Computed values

r²SCAN+D3(BJ) gives C<sub>4</sub>Cl<sub>4</sub>S<sub>3</sub> [P-1, no. 2] (at 1 GPa) a volume of 19.3 Å3/atom. Measurements on C4Cl4S3 (P-1) at ambient pressure find a volume of 21.18 Å³/atom (180 K, diffraction).
TM gives CrGaSe<sub>3</sub> [P2<sub>1</sub>/m, no. 11] (spins alternating (010) planes) a largest atomic spin magnetic moment of 2.951 Bohr magnetons.